{"formula": "Ga3BP4", "sg": "P-4m2", "case": "+1.5% biaxial strain in the (001) plane", "xc": "GFN1-xTB (tight binding)", "volume [Å³/atom]": 20.1}
{"formula": "Rb2SnHg2Te4", "sg": "C2/m", "xc": "HSEsol", "volume [Å³/atom]": 35.1}
{"formula": "wolframite-type MgWO4", "sg": "P2/c", "case": "-2% biaxial strain in the (001) plane", "xc": "HSE06 hybrid DFT", "lattice constant a [Å]": 4.597, "lattice constant b [Å]": 5.571, "lattice constant c [Å]": 4.985, "density [g/cm³]": 7.080, "mean distance to the nearest neighbour [Å]": 1.860, "shortest distance from O to its first shell of neighbours [Å]": 1.776, "measured": "MgWO4 (P2/c): a = 4.688 Å (single crystal, 293 K, single-crystal X-ray diffraction, on the paper's own axes); unstrained MgWO4 (P2/c): density 6.89 g/cm³"}
{"formula": "NiCuTe", "sg": "P4/nmm", "xc": "MACE-MPA-0 (machine-learned potential)", "lowest optical phonon at the zone centre (negative if imaginary) [cm⁻¹]": 45.22}
{"formula": "InGeSb", "sg": "P213", "xc": "r2SCAN meta-GGA", "energy of formation [eV/atom]": 0.21}
{"formula": "La3YBi4", "sg": "Cmmm", "xc": "PET-OMat-S (machine-learned potential)", "remark": "without LO-TO splitting", "top optical phonon [cm-1]": 138}
{"formula": "Cd2Zn4S3Se3", "sg": "P3m1", "case": "under biaxial strain of +1% in the (10-10) plane", "xc": "DFT-LDA", "volume [Å³/atom]": 22.1}
{"formula": "chlorine (Cl)", "sg": "Cmce", "case": "P = 4 GPa", "xc": "r2SCAN+D3(BJ)", "lowest optical phonon at the zone centre (negative if imaginary) [cm⁻¹]": 66.91}
{"formula": "InGaNAs", "sg": "R3m", "case": "under biaxial strain of -2% in the (0001) plane", "xc": "DFT (PBEsol)", "lowest optical phonon at the zone centre (negative if imaginary) [cm⁻¹]": 28.92}
{"formula": "Rb4AuI2Cl", "sg": "P2/m", "xc": "SevenNet-l3i5+D3(BJ) (machine-learned potential)", "energy of formation [eV/atom]": -1.43}
{"formula": "potassium thioantimonite (K3SbS3)", "sg": "R3m", "xc": "HLE17", "remark": "doubtful", "hole mass (harmonic mean over directions) [m_e]": 4.862}
{"formula": "ZrWO4", "sg": "Cmmm", "xc": "HSE06 hybrid DFT", "remark": "doubtful: it includes the strain energy of another functional's geometry", "energy of formation [eV/atom]": -2.43}
{"formula": "ordered Mg0.2Cd0.8Se0.2Te0.8", "sg": "Imm2", "xc": "r2SCAN meta-GGA", "mean electron mass [m_e]": 0.11}
{"formula": "LiCu2BiS4", "sg": "I-42m", "case": "+1.5% biaxial strain in (001), no Poisson relaxation", "xc": "r2SCAN meta-GGA", "mean distance to the nearest neighbour [Å]": 2.359, "shortest distance from Li to its first shell of neighbours [Å]": 2.464, "longest distance from Li to its first shell of neighbours [Å]": 2.464}
{"formula": "YSH", "sg": "P63/mmc", "xc": "DFT (PBEsol)", "lowest optical phonon at the zone centre (negative if imaginary) [cm⁻¹]": 131.8}
{"formula": "CdZnGe", "sg": "Cmcm", "xc": "r2SCAN meta-GGA", "remark": "doubtful: it relaxed to a cell whose proportions differ from the given one's by over 8%", "energy of formation [eV/atom]": 0.18}
{"formula": "Pb4HgSe2Te3", "sg": "R3m", "xc": "r2SCAN meta-GGA", "remark": "doubtful", "mean electron mass [m_e]": 0.24}
{"formula": "MgZr4Cu", "sg": "P4/mmm", "xc": "r2SCAN meta-GGA", "density of states within about 0.2 eV of the Fermi level [states/eV per atom]": 0.717, "Drude plasma energy (mean over directions) [eV]": 2.847, "Drude plasma energy (in the basal plane) [eV]": 3.216, "Drude plasma energy (along c) [eV]": 1.905, "resistivity times mean free path, ρλ (mean over directions) [10⁻¹⁶ Ω m²]": 21.82, "resistivity times mean free path, ρλ (in the basal plane) [10⁻¹⁶ Ω m²]": 17.12}
{"formula": "RbLiZnS2", "sg": "C2/c", "case": "under biaxial strain of +3% in the (100) plane", "xc": "HSE06 hybrid DFT", "computed smallest direct gap [eV]": 3.610}
{"formula": "Pd2CuZn6", "sg": "P-62m", "xc": "MACE-MPA-0 (machine-learned potential)", "remark": "without LO-TO splitting", "top optical phonon [cm-1]": 186}
{"formula": "Zr3Mo2", "sg": "R-3m", "case": "constrained to the Ti3Mo2 lattice", "xc": "DFT (PBEsol)", "computed band gap [eV]": 0.00}
{"formula": "Mo4RuAlN2", "sg": "P-6m2", "xc": "DFT (PBEsol)", "elastic constant C33 [GPa]": 474.5, "elastic constant C44 [GPa]": 112.8, "Poisson's ratio (Hill average)": 0.335, "longitudinal speed of sound in a polycrystal [km/s]": 6.771, "transverse speed of sound in a polycrystal [km/s]": 3.372, "elastic Debye temperature [K]": 487.1}
{"formula": "AlInO2", "sg": "I4mm", "xc": "HSE06 hybrid DFT", "density [g/cm³]": 4.817, "mean distance to the nearest neighbour [Å]": 1.979, "mean distance from In to its 4 nearest neighbours [Å]": 2.219, "mean distance from Al to its 4 nearest neighbours [Å]": 1.899}
{"formula": "Mg2NiAu", "sg": "Fm-3m", "xc": "SCAN+rVV10", "volume [Å³/atom]": 14.9}
{"formula": "HfTe", "sg": "P-6m2", "xc": "DFT (PBEsol)", "elastic constant C33 [GPa]": 208.2, "elastic constant C44 [GPa]": 117.9, "Poisson's ratio (Hill average)": 0.259, "longitudinal speed of sound in a polycrystal [km/s]": 4.209, "transverse speed of sound in a polycrystal [km/s]": 2.400, "elastic Debye temperature [K]": 280.7}
{"formula": "ScGa5N6", "sg": "Cm", "xc": "PET-OMAD-S (machine-learned potential)", "shear modulus (Hill average) [GPa]": 79.25, "Young's modulus (Hill average) [GPa]": 205.9, "highest zone-centre vibration of the computed cell [cm⁻¹]": 652.9, "energy of mixing from GaN and ScN in the F-43m structure [meV/atom]": 29.52, "Poisson's ratio (Hill average)": 0.299, "longitudinal speed of sound in a polycrystal [km/s]": 7.039}
{"formula": "ordered Sr0.5Ca0.5ZnCl4", "sg": "I-4", "case": "+5.4% shear deformation between [001] and [110]", "xc": "r2SCAN meta-GGA", "lowest optical phonon at the zone centre (negative if imaginary) [cm⁻¹]": 61.50, "mean electronic relative permittivity": 3.073, "long-wavelength refractive index (mean over directions)": 1.753}
{"formula": "SrLaCuGa", "sg": "F-43m", "xc": "HSE06 hybrid DFT", "density of states within about 0.2 eV of the Fermi level [states/eV per atom]": 0.656, "mean Fermi velocity [10⁵ m/s]": 4.448, "shear modulus (Hill average) [GPa]": 23.20, "Young's modulus (Hill average) [GPa]": 58.80, "elastic constant C11 [GPa]": 66.10, "elastic constant C12 [GPa]": 30.03}
{"formula": "ordered Sc0.25Ga0.25Al0.5N", "sg": "Cmmm", "case": "+1.5% [100] uniaxial strain, lateral dimensions fixed", "xc": "HSE06 hybrid DFT", "computed smallest direct gap [eV]": 3.546, "energy relative to the unstrained cell [meV/atom]": 3.260, "uniaxial stress, positive in tension [GPa]": 7.338}
{"formula": "Mg2Zn4S2Te3Se", "sg": "C2", "xc": "DFT-LDA", "computed band gap [eV]": 1.26}
{"formula": "ordered Cd0.8Zn0.2Te", "sg": "I-4m2", "xc": "Stillinger-Weber (force field)", "remark": "without LO-TO splitting", "top optical phonon [cm-1]": 257}
{"formula": "silica (SiO2)", "sg": "P6322", "xc": "PET-OMat-S (machine-learned potential)", "volume [Å³/atom]": 16.2, "measured": "SiO2 (P3221): volume 12.58 Å³/atom (298 K, diffraction)"}